Simulation summary

crystal; space group; system; theory; remark; result; experiment
monoclinic sodium azide; -; -; r²SCAN+rVV10; -; magnetization M 0.00 μ_B/atom; -
BaIn₂O₄; Pnma; -; DD-r²SCANH with spin-orbit coupling; -; minimum direct energy gap less the fundamental gap with the dielectric-dependent hybrid DD-r²SCANH 0.13 eV; -
Y₅Cl; P-3m1; -; r2SCAN; the magnetic order is undecided; magnetization M 0.00 μ_B/atom; -
Sr₂MnFeO₆; Fm-3m; -; r²SCAN+U; -; volume 11.4 A^3/atom; -
GeAsSe; Pnna; -; r²SCAN+D4; -; volume 25.9 A^3/atom; volume 24.94 Å³/atom (diffraction)
In2O3: In2O3 with 1 Ga, 1 Sn and 1 H added, and 2 In and 1 O removed, in charge state +2, structure 6f11c1; -; -; PBEsol; -; energy difference ΔE with respect to the starting configuration -0.45 eV; -
TiN/1.9 nm HfO₂/0.7 nm SiO₂ gate stack with 3 N in the O layer and 4 Mo in the contact atomic layer; -; -; PBEsol; -; work of separation per unit area 7.35 J/m^2; -
HfGa2-type TiAl₂; -; -; r2SCAN; -; magnetization M 0.00 μ_B/atom; -
cadmium hypophosphite (Cd(H₂PO₂)₂); C2/c; -; r²SCAN+U, scaled to measurement; -; Mn²⁺ emission energy (r2SCAN+U) 2.08 eV; -
TmCuAs₂; I4/mmm; (114)-oriented surface; PET-MAD; -; adsorption energy of intact H₂ from a machine-learned potential, with geometries optimized by the same potential -0.16 eV; -
CaPt₃B; Pm-3m; -; r²SCAN+rVV10; -; "theoretical density 13.59 g/cc; energy above the lowest-energy combination of other phases 153 meV per atom; atomization energy per atom 6.01 eV/atom; electronic DOS g(E_F) 0.87 per eV per atom"; -
NdNiRuSbAs; P4/nmm; -; r2SCAN; 4f moments left out; magnetization M 0.00 μ_B/atom; -